compound, space group, system, theory, remark, result, measured
orthorhombic Sr4Fe4O11, Cmmm, "(021) surface, terminated by Sr4O4 over O, from the bulk band edges", hybrid DFT (HSE06), -, VBM depth below vacuum 3.9 eV, -
orthorhombic Ba2ZnBi2, Ibam, "La on the Ba site, in the growth that favours it most", r²SCAN+rVV10 with HSE06 band edges, -, ΔE_f(q = +1) with the Fermi energy at the VBM 0.28 eV; ΔE_f(q = 0) with the Fermi energy at the VBM 0.81 eV, -
monoclinic GdPSeS3, P2_1/m, -, r²SCAN+rVV10, -, interlayer d-spacing of the bulk 6.85 Å; shortest distance between atoms in adjacent layers 3.61 Å, -
skutterudite CoP3, -, -, DFT (r2SCAN), -, mean atomic volume 14 Å3/atom, volume 14.33 Å³/atom (diffraction)
monoclinic ZrO2, P21/c, Ca on Zr's site next to Cl on O's site, hybrid DFT (HSE06), -, metastable transition level ε(0/−) measured from the VBM 0.92 eV; metastable transition level ε(0/−) measured down from the CBM 4.29 eV, -
monoclinic Cs3Au2Br11, P2_1/c, "(001) surface, terminated by Br over Br and AuBr", r²SCAN+rVV10, -, E_surf 0.2 J m-2, -
SrAgTeF, P4/nmm, -, DFT (r2SCAN), -, NN Sr–F separation 2.53 Å; NN Ag–Te separation 2.90 Å, -
zinc-blende SiGe, F-43m, "As on Si's site next to Sn on Ge's site, an ordered alloy", hybrid DFT (HSE06), As_Si–Sn_Ge(+1) can rearrange into a lower defect; Sn_Ge(0) can rearrange into a lower defect, E_b for Fermi level at the valence band maximum (positive means attraction) 0.13 eV; E_b for Fermi level in the middle of the gap (positive means attraction) 0.13 eV; E_b for Fermi level at the conduction band minimum (positive means attraction) 0.13 eV; E_b for neutral defects (positive means attraction) 0.13 eV, -